DFT results

CsCl-type PtTi, under an applied pressure of 16 GPa / DFT (PBEsol) / V/N 14.5 Å^3/atom; vs measured: PtTi (Pm-3m) at ambient pressure: volume 16.26 Å³/atom (diffraction)
tetragonal Pb5S2SeTe2 (I4mm) / r2SCAN meta-GGA / V/N 31.3 Å^3/atom
triclinic C3H5N9 (P-1), (001)-plane biaxial strain: -2% / rVV10 / V/N 9.5 Å^3/atom; vs measured: unstrained C3H5N9 (P-1): volume 9.92 Å³/atom (150 K, diffraction)
SrCd6ZnAg3 (Amm2) / PET-OMAD-S (machine-learned potential) / V/N 21.3 Å^3/atom
Rb2Al2Se3S (P1) / MACE-MPA-0 (machine-learned potential) / V/N 32.1 Å^3/atom
monoclinic C2H5F6N2Bi (P21/c) / HSE06+D3 / V/N 11.9 Å^3/atom
epsilon-dititanium nitride / mBEEF / V/N 12.2 Å^3/atom; vs measured: volume 12.37 Å³/atom (diffraction)
trigonal In5GaAs3Sb3 (P3m1) / MACE-MPA-0 (machine-learned potential) / V/N 31.9 Å^3/atom
W3MoCu2Co10 (P4/mmm), at 2.5 GPa / r2SCAN meta-GGA / V/N 11.5 Å^3/atom
hexagonal Sc3YN2 (P63/mmc), (0001)-plane biaxial strain: -2.4% / PET-MAD-S 1.6 (machine-learned potential) / V/N 16.0 Å^3/atom
monoclinic Ta2Se3 (P21/m), uniaxial strain ∥ [100]: +1.5% / PET-OMAD-S (machine-learned potential) / V/N 19.5 Å^3/atom
tetragonal Ba2AgAu4Sb3 (P-4m2), uniaxial strain ∥ [110]: +1.5% / MACE-MPA-0 (machine-learned potential) / V/N 26.9 Å^3/atom
AgBiTe2 (P4/mmm) / DFT-LDA / V/N 27.9 Å^3/atom; vs measured: AgBiTe2 (P-3m1): volume 29.89 Å³/atom (diffraction)
rhombohedral PbNiC2O6 (R-3m), under an applied pressure of 2.5 GPa / MACE-MPA-0 (machine-learned potential) / V/N 11.5 Å^3/atom
orthorhombic CsLaCdTe3 (Cmcm) / HSE06 hybrid DFT / V/N 41.3 Å^3/atom; vs measured: volume 39.28 Å³/atom (293 K, diffraction)
monoclinic C6H8N2O2 (P21/c), under an applied pressure of 4 GPa / HSE06+D3(BJ) / V/N 7.3 Å^3/atom; vs measured: C6H8N2O2 (P21/c) at ambient pressure: volume 9.13 Å³/atom (100 K, diffraction)